tetragonal Ir5Rh3 (P4/mmm, No. 123) was studied in DFT (PBEsol), where its volume per atom equals 13.8 Å^3/atom.
Within MACE-MPA-0 (machine-learned potential), tetragonal RhAg4 (I4/m, No. 87) is found to have a GH of 36.63 GPa, an E_VRH of 98.16 GPa, a C11 of 141.7 GPa, a C12 of 75.74 GPa, a C13 of 87.65 GPa and a C33 of 133.2 GPa.
Within WC, tetragonal SnO2 (tin dioxide) (I-4, No. 82) is found to have a theoretical smallest valence-to-conduction band gap at the same k-point of 2.628 eV. As measured, SnO2 (P42/mnm) has a band gap of 3.6 eV (bulk).
Within DFT (PBEsol), MgGe2 (R-3m) (remark: without LO-TO splitting) is found to have a maximum zone-center phonon frequency (no LO-TO splitting) of 248 1/cm.
monoclinic ScTaIr2 (Pm, No. 6) was studied in SevenNet-l3i5 (machine-learned potential), where its formation energy equals -0.80 eV per atom.
K2HfCl2Br4 (C2/m) was studied in DFT (r2SCAN) (remark: without LO-TO splitting), where its maximum zone-center phonon frequency (no LO-TO splitting) equals 295 1/cm.
orthorhombic HgSnSe (Cmme, No. 67) (under biaxial strain of +1% in the (001) plane) was studied in DFT (r2SCAN), where its DOS within ~0.2 eV of EF equals 0.114 states/eV per atom.
monoclinic HgMoO4 (mercury(II) molybdate) (C2/c, No. 15) was studied in MACE-MPA-0 (machine-learned potential), where its volume per atom equals 15.0 Å^3/atom. As measured, HgMoO4 (C2/c) has a volume of 13.58 Å³/atom (diffraction).
MnCrAl (P4/nmm) was studied in DFT (PBEsol), where its crystal density equals 6.330 g/cm³, its mean distance to the closest neighbouring atom equals 2.402 angstrom, its a equals 2.852 angstrom, its unit-cell parameter c equals 8.640 angstrom and its average of the 8 shortest interatomic distances from the Cr site equals 2.449 angstrom.
Within DFT (LDA), monoclinic Ti4S3O3 (C2, No. 5) is found to have a DOS within ~0.4 eV of EF of 0.655 states/eV per atom, a spin polarization ratio near the Fermi energy of -0.02 % and a maximum site-projected spin moment of 0.110 Bohr magnetons.
Within hybrid DFT (HSE06), orthorhombic RbNa2AgO2 (Pnnm, No. 58) (remark: without LO-TO splitting) is found to have a maximum zone-center phonon frequency (no LO-TO splitting) of 560 1/cm.
trigonal Nb2Ta4Mo3 (P-3m1, No. 164) (using the Nb2W4Mo3 cell parameters) was studied in DFT (LDA), where its theoretical electronic band gap equals 0.00 eV.
Within r²SCAN+rVV10, cubic K2YO6I (Fm-3m, No. 225) (remark: doubtful) is found to have a hole effective mass (harmonic mean over directions) of 1.792 m0.
Within DFT (PBEsol), cubic Rb3InH6 (Fm-3m, No. 225) is found to have a formation energy of -0.09 eV per atom.
Pd2InF8 (C2/m) (+1% uniaxial strain along [010]) was studied in hybrid DFT (HSE06), where its DOS within ~0.4 eV of EF equals 0.107 states/eV per atom, its strain energy per atom equals 0.590 meV per atom and its axial stress under uniaxial loading (tensile positive) equals 1.331 GPa.
Within DFT (r2SCAN), tetragonal NiInCu2 (I-4m2, No. 119) (using the NiAgCu2 cell parameters) is found to have a net magnetic moment μ of 0.00 μB per atom.
In4Al2NP5 (Pm) was studied in hybrid DFT (HSE06), where its electron effective mass equals 0.11 m0.
cubic NiIn2 (Fm-3m, No. 225) was studied in DFT (r2SCAN), where its formation energy equals -0.18 eV per atom.
Within DFT (r2SCAN), hexagonal TiAl2 (P63/mmc, No. 194) (remark: doubtful) is found to have a basal-plane resistivity due to electron-phonon scattering at 300 K of 34.55 μΩ-cm, a c-axis electron-phonon resistivity at 300 K of 21.79 μΩ-cm, an electron-phonon interaction constant lambda of 0.122 and a mean free path of electrons at 300 K of 15.53 nm.
triclinic Ta2As3P (P1, No. 1) was studied in DFT (PBEsol), where its DOS within ~0.4 eV of EF equals 0.124 states/eV per atom, its maximum zone-centre phonon frequency ω_max of the modelled cell equals 365.0 1/cm and its mixing energy relative to TaP2 and TaAs2 in the C2/m structure equals 8.200 meV per atom.
tetragonal RuIr2 (I4/mmm, No. 139) was studied in MS0, where its volume per atom equals 13.6 Å^3/atom.
Within BEEF-vdW, trigonal Co4S3OCl4 (P3m1, No. 156) (remark: doubtful) is found to have an electron effective mass of 2.74 m0.
tetragonal In4AlSb5 (I-4m2, No. 119) was studied in PET-OMat-S (machine-learned potential) (remark: without LO-TO splitting), where its maximum zone-center phonon frequency (no LO-TO splitting) equals 291 1/cm.
hexagonal SrHOI (P63mc, No. 186) (3 GPa) was studied in B3LYP+SOC, where its theoretical smallest valence-to-conduction band gap at the same k-point equals 4.925 eV.